First-principles data

NbAsI (space group Cm), uniaxial strain ε = -1.5% along [100] by PBE -> volume 25.9 Å³ per atom
NbInO4 (space group P-4m2), 2 GPa by MACE-MPA-0 (machine-learned potential) -> volume 11.5 Å³ per atom; vs measured: NbInO4 (P2/c) at ambient pressure: volume 11.96 Å³/atom (diffraction)
LiF (space group Fm-3m), at 20 GPa by LDA -> theoretical smallest direct gap 11.59 eV; vs measured: LiF (Fm-3m) at ambient pressure: optical gap 12.61 eV (at an unstated temperature)
Cd2SSe (space group R-3m) by PET-OMAD-S (machine-learned potential) -> volume 21.0 Å³ per atom
PbVCSn (space group P3m1), in the PbSiCSn lattice by r2SCAN -> magnetic moment 0.56 μB per atom
GeZr2O6 (space group C2), uniaxial strain ε = +1.5% along [001] by GW (G₀W₀@PBE) -> theoretical band gap 6.47 eV
Zr2CaBaO6 (space group P4/mmm) by B3LYP -> theoretical band gap 5.09 eV
MoW7 (space group C2/m), +1.5% biaxial strain parallel to (001) by PET-OMAD-S (machine-learned potential) -> energy relative to the unstrained cell 9.763 meV/atom, mean in-plane stress, positive in tension 6.576 GPa
Mg3PAs (space group Cmme), uniaxial strain ε = +1.2% along [001] by PET-OMAD-S+D3(BJ) (machine-learned potential) -> volume 21.6 Å³ per atom
EuTiO3 (space group Pm-3m), +1% uniaxial strain along [110] by CHGNet 0.3.0 (machine-learned potential) -> volume 12.2 Å³ per atom; vs measured: unstrained EuTiO3 (Pm-3m): volume 11.91 Å³/atom (diffraction)
AlGa3O6 (space group R3), -1.6% biaxial strain in the (10-10) plane by PBE+D3 -> electron effective mass 0.28 electron masses
In4PSb3 (space group Pmm2) by PBEsol -> volume 32.1 Å³ per atom
SnPt2ZrS8 (space group P2) by MS2 (remark: doubtful: it includes the strain energy of another functional's geometry) -> formation energy -0.69 eV per atom
TaYBr7Cl (space group P1) by LDA (remark: doubtful: the cell may not be fully relaxed) -> hole mass (harmonic mean over directions) 1.130 m_e
Co2OS (space group P-4m2), spins alternating (110) planes by PBE+D2 -> density of states within about 0.4 eV of the Fermi level 1.224 states/eV per atom, largest spin moment on one atom 0.002 μB
KCsF2 (space group P4/mmm) by PBEsol -> electron effective mass 0.48 electron masses
Ca2NH (space group P-3m1) by PBE0 -> theoretical band gap 3.28 eV
CrCdLi2F7 (space group Ima2) by r2SCAN -> theoretical gap between filled and empty bands at the mesh's k-points, which can be wider than the band gap (0 if under 0.1 eV) 2.91 eV
VMnO4 (space group Cmcm), +3% [100] uniaxial strain, lateral dimensions fixed by LDA (remark: doubtful) -> energy relative to the unstrained cell 7.296 meV/atom
Mg10TlIn (space group C2), -1.2% biaxial strain in the (001) plane by PET-MAD-S 1.6 (machine-learned potential) -> volume 22.4 Å³ per atom
rhombohedral GeTe, +1.6% biaxial strain parallel to (0001) by PBE -> volume 28.4 Å³ per atom; vs measured: unstrained GeTe (Fm-3m): volume 26.81 Å³/atom (diffraction)
RbHSO4 (space group P2_1/c) by PBEsol (remark: doubtful) -> hole mass (harmonic mean over directions) 5.834 m_e
NbCoLa2S6 (space group P4/mmm) by PBEsol -> density 5.330 g/cm³, mean distance to the nearest neighbour 2.431 Å, lattice constant a 6.400 Å, lattice constant c 4.731 Å, mean distance from the Nb site to its 6 nearest neighbours 2.364 Å
Sn2NiCu4Ag (space group Amm2), -0.5% biaxial strain parallel to (100) by PBEsol (remark: doubtful) -> energy relative to the unstrained cell 0.377 meV/atom
Ga3LiNa2S3Se3 (space group P31c) by PBE -> electron effective mass 0.43 electron masses
Mo4SeTe7 (space group P3m1), uniaxial strain ε = +1% along [1-100] by rev-vdW-DF2 -> mean transverse strain -0.264 %
AlNi (space group R-3m) by LDA -> volume 11.9 Å³ per atom; vs measured: AlNi (Pm-3m): volume 11.96 Å³/atom (diffraction)
ZnHgSSe (space group P3m1), +1% biaxial strain parallel to (11-20) by PBEsol -> volume 24.0 Å³ per atom
TiZrHf2O8 (space group I-42m) by HSE06 -> theoretical band gap 5.04 eV
half-Heusler SnPtMn, 6 GPa by MACE-MPA-0 (machine-learned potential) -> volume 19.4 Å³ per atom; vs measured: SnPtMn (F-43m) at ambient pressure: volume 20.47 Å³/atom (diffraction)
Nb3SrC6 (space group R3m) by MACE-MPA-0 (machine-learned potential) -> volume 12.7 Å³ per atom
Cu2InAlO4 (space group P-3m1) by LDA -> theoretical band gap 0.58 eV